DFT results

Crystal & Space group & System & Functional & Remark & Result & lab value \\
\hline
Ga3InNAs3 & Amm2, orthorhombic & - & PET-MAD-S 1.6 (machine-learned potential) & - & atomic volume 21.1 Å^3/atom & - \\
FrAt & Pm-3m & - & PET-MAD-S 1.6 (machine-learned potential) & - & atomic volume 60.1 Å^3/atom & - \\
Sr6ZrO8 & Fm-3m, cubic & - & HSE06 & doubtful & orientationally averaged effective hole mass (harmonic average) 1.297 m0 & - \\
LaNiSn & P4/nmm, tetragonal & - & HISS & - & calculated band gap 0.00 eV & LaNiSn (Pnma): band gap 0 eV (a metal, no gap) \\
Al5As3Sb2 & Imm2 & +2% biaxial strain in the (001) plane & r2SCAN0 & - & calculated band gap 2.30 eV & - \\
YSc2InN4 & Pmmm, orthorhombic & (010) in-plane biaxial strain of +2.25% & sX-LDA & - & calculated band gap 1.46 eV & - \\
Ba10CaLa & I4/mmm, tetragonal & (100) in-plane biaxial strain of +2% & PBEsol+D3(BJ) & - & average DOS within approximately ±0.4 eV of the Fermi level 1.682 states/eV per atom & - \\
Fr2RhF5 & P4/mmm, tetragonal & (001) in-plane biaxial strain of -1% & PBEsol & - & atomic volume 22.2 Å^3/atom & - \\
Mg2SnSiN4 & I-42m, tetragonal & - & r2SCAN & - & average electron effective mass 0.25 m0 & - \\
HfNbWC2 & R3m, rhombohedral & - & PBEsol & - & atomic volume 12.7 Å^3/atom & - \\
CdAg6Al & P4/mmm, tetragonal & - & r2SCAN & - & electrical resistivity at 300 K 5.8 uOhm cm & - \\
Ga4AlP3As2 & R3m, rhombohedral & (10-10) in-plane biaxial strain of +1.5% & r2SCAN & - & atomic volume 21.7 Å^3/atom & - \\
In2GaAlP4 & Pm, monoclinic & - & LDA & without LO-TO splitting & top zone-centre optical mode 425 cm⁻¹ & - \\
PbRuTeO6 & P312, trigonal & - & HISS & - & net magnetic moment μ 0.22 Bohr magnetons per atom & - \\
Hf2In & P63/mmc, hexagonal & - & HSE06 & - & bulk modulus K 112 GPa & - \\
TaNi6Sn & P4/mmm, tetragonal & (110) in-plane biaxial strain of +2% & PBEsol & - & atomic volume 12.5 Å^3/atom & - \\
In2Ga2AlAs5 & I-4m2, tetragonal & (001) in-plane biaxial strain of -0.8% & r2SCAN & - & atomic volume 24.7 Å^3/atom & - \\
HfMnCuRh & F-43m, cubic & same cell size and shape as HfMnIrRh & HSE06 & without LO-TO splitting & top zone-centre optical mode 201 cm⁻¹ & - \\
Sn3Ge3Se4Te2 & Cm, monoclinic & - & r2SCAN & - & atomic volume 27.7 Å^3/atom & - \\
ZnAlPS & R3m, rhombohedral & - & LAK & - & average electron effective mass 0.39 m0 & - \\
In4Al3As2Sb5 & R3m & +3% uniaxial strain along [0001] & r2SCAN & - & lowest ω_opt(Γ) (< 0 if imaginary) 24.20 cm⁻¹ & - \\
MgV2S4 & C2/m, monoclinic & same cell size and shape as MgV2Se4 & SOGGA & - & average DOS within approximately ±0.2 eV of the Fermi level 0.557 states/eV per atom; degree of spin polarisation around EF -10.38 %; maximum spin magnetic moment on a single atom 0.151 μ_B & - \\
ZrVGe & P4/nmm & - & HSE12 & - & atomic volume 16.6 Å^3/atom & - \\
LaScTa2O8 & C2 & -3% biaxial strain in the (100) plane, other dimensions held & PET-MAD-S 1.6+D3(BJ) (machine-learned potential) & - & E_strain 27.76 meV/atom; average of the two in-plane principal stresses (tension taken as positive) -12.96 GPa & - \\
In2BN2As & P3m1, trigonal & - & MS-PBEl & - & average DOS within approximately ±0.4 eV of the Fermi level 0.129 states/eV per atom & - \\
NiInBi & P63mc, hexagonal & - & HSE06 & - & bulk modulus K 69 GPa & - \\
CaPdGa2Si & Imm2, orthorhombic & - & PET-OMat-S (machine-learned potential) & - & VRH shear modulus G 30.00 GPa; Young's modulus (Voigt–Reuss–Hill average) 79.20 GPa; Poisson's ratio (Voigt–Reuss–Hill average) 0.320; polycrystalline longitudinal sound velocity 4.514 km s⁻¹; isotropic aggregate VS 2.322 km s⁻¹; elastic Debye temperature θD 291.4 K & - \\
FeCoNi2 & P4/mmm & +2% biaxial strain in the (001) plane & HSE06 & without LO-TO splitting & top zone-centre optical mode 292 cm⁻¹ & - \\
MnO2 (manganese dioxide) & Pnnm, orthorhombic & - & AM05 & - & net magnetic moment μ 0.00 Bohr magnetons per atom & - \\
Cd2GeTe4 & I-4, tetragonal & - & vdW-DF3-opt2 & - & average electron effective mass 0.06 m0 & - \\
β-cristobalite-type germanium dioxide & I-42d, tetragonal & - & PBEsol & - & lowest ω_opt(Γ) (< 0 if imaginary) 145.6 cm⁻¹; isotropic average of the lattice thermal conductivity tensor at 300 K 9.992 W/(m K); κph(300 K) perpendicular to the c axis 11.24 W/(m K); direction-averaged lattice contribution to the thermal conductivity at 300 K with every element isotopically pure 10.13 W/(m K) & GeO2 (P42/mnm): thermal conductivity 52.9 W/(m K) (film, 1100 nm, along c, 300 K, time-domain thermoreflectance) \\
KYSeS & C2/m, monoclinic & - & PBEsol & doubtful: it relaxed to a cell whose proportions differ from the given one's by over 8% & polycrystalline longitudinal sound velocity 4.441 km s⁻¹; isotropic aggregate VS 2.535 km s⁻¹; elastic Debye temperature θD 279.8 K & - \\